Calculated properties

monoclinic Sc4V23FeGe24 (C2) by GGA-PBEsol => enthalpy of formation -0.49 eV/atom
V6CrGe (Pm-3), interstitial H by r²SCAN => H binding energy (one added atom) 0.19 eV, volume occupied by a single inserted H atom 2.4 Å3, Δμ_tot of the cell upon incorporation of a single H atom 0.46 μB
tetragonal Ba6Al2O8(O2) (I4/m), neutral oxygen-site vacancy, oxygen chemical potential at its upper limit by r²SCAN => formation enthalpy -0.06 eV
orthorhombic CaPd5Ge2(103) surface (Immm) by r²SCAN (remark: on (103), S next to Ca, H to Pd) => r2SCAN activation energy for dissociation of adsorbed H2S 0.15 eV
triclinic Ga11CrSe30 (P1) by r2SCAN+rVV10 => volumetric mass density 5.04 g/cc, energy above the convex hull of competing phases 45 meV atom⁻¹, crystal binding energy relative to isolated atoms 3.27 eV/atom
Cu2ZnSnS4 (Pmn21) by r2SCAN+rVV10 => volume 19.6 Å^3/atom; vs measured: Cu2ZnSnS4 (I-4): volume 20.02 Å³/atom (293 K, diffraction)
orthorhombic In2W3O12 by GGA-PBEsol => volumetric mass density 5.02 g/cc, energy above the convex hull of competing phases 34 meV atom⁻¹
triclinic Ag2HgSnTe3S (P1) by r2SCAN+rVV10 => modulus of rigidity 12 GPa, modulus of elasticity in tension 31 GPa
rhombohedral Ca2Mn2Ni15 (R-3m) by r²SCAN => bulk modulus K 144 GPa
monoclinic HfTiC (C2/m), dilute Ta solute by r²SCAN => tantalum heat of solution 0.16 eV, heat of solution of tantalum at its solubility limit 0.16 eV, relaxation volume of the Ta solute -3.5 Å3
monoclinic Cr2F5 (C2/c) by r2SCAN+rVV10 => total magnetic moment per atom 0.00 μ_B/atom
trigonal Ti2V4O9 (P-3c1) by r2SCAN+U => volumetric mass density 4.77 g/cc, energy above the convex hull of competing phases -10 meV atom⁻¹
monoclinic Y2Si3O3N4 (P2_1) by r2SCAN+rVV10 => total magnetic moment per atom 0.00 μ_B/atom
In3GaP4 (P-43m) by HSE => calculated E_gap 1.58 eV; vs measured: In0.75Ga0.25P (P63mc): band gap 1.6 eV (nanostructure, 10 K, photoluminescence assigned to band-to-band emission)
scheelite-type CaMoO4 (I41/a), (001) surface by r²SCAN => valence band maximum below the vacuum level 7.74 eV
monoclinic Ni3Pd4 (C2/m) by OFR2 => maximum local magnetic moment 0.91 μB, spontaneous magnetization 0.47 T, magnitude of the spin polarization at the Fermi level 78 %, FM stabilisation energy against the most favourable competing order 47 meV per magnetic atom
tetragonal Cr3B2(211) surface (P4/mbm) by r²SCAN => electron work function 4.46 eV
rock-salt GaN (Fm-3m) by HSE => calculated minimum vertical gap between the valence and conduction bands 4.17 eV, calculated band gap with SOC 1.91 eV; vs measured: GaN (P63mc): band gap 3.39 eV (bulk); GaN (wurtzite, P63mc): band gap 3.4 eV (optical)
tetragonal Nb4FeSi (P4/mcc) by r2SCAN+rVV10 => bulk modulus K 191 GPa
Li2PtIn (F-43m), (210) surface by r²SCAN => surface energy σ 0.99 J/m2
monoclinic Rb3BP2(110) surface (C2/c) by r2SCAN+rVV10 => surface energy σ 0.31 J/m2
orthorhombic Ag2CdGeS4 (Pmn2_1) by r2SCAN+rVV10, without spin-orbit coupling, over all directions => electron effective mass 0.18 m0
MAX-phase Zr2InN by GGA-PBEsol => enthalpy of formation -1.22 eV/atom
monoclinic MgNiSi2 (P2_1/m) by r²SCAN => modulus of rigidity 48 GPa, modulus of elasticity in tension 126 GPa
hexagonal CsMo3S3(10-10) surface (P6_3/m) by r²SCAN => surface energy σ 0.18 J/m2
triclinic Au3(NO2)4(NO3)16As (P-1) by HSE06+D3 => calculated band gap with SOC 3.39 eV, volumetric mass density 2.89 g/cc, energy above the convex hull of competing phases 28 meV atom⁻¹
TaZn3 (Pm-3m), (111) surface by r²SCAN => ΔE_O* (r2SCAN) -1.846 eV
monoclinic Pb4TiO6 (Cc), substitutional manganese impurity at the titanium site by r2SCAN, against HSE06's band edges => donor level below the CBM 1.70 eV, defect acceptor level above the valence band edge 1.62 eV, trap depth of the deepest defect level, relative to the nearest band edge 1.62 eV, peak emission energy Eem of the defect 0.39 eV, classical capture barrier 0.03 eV
CaAl2S4 (Imma), (001) surface by r²SCAN => valence band maximum below the vacuum level 6.80 eV
Ce3AlN (Pm-3m) by GGA-PBEsol => maximum local magnetic moment 0.52 μB, spontaneous magnetization 0.22 T, magnitude of the spin polarization at the Fermi level 33 %, FM stabilisation energy against the most favourable competing order 14 meV per magnetic atom
monoclinic InAsTe3(001) surface (P2_1/m) by the study of adsorption in HSE06 (starting from r2SCAN+rVV10's structures) (remark: at this coverage) => Ead of H using HSE06 0.79 eV
Gd2Ni3Si (P63/mmc), (10-11) surface by r²SCAN => electron work function 2.96 eV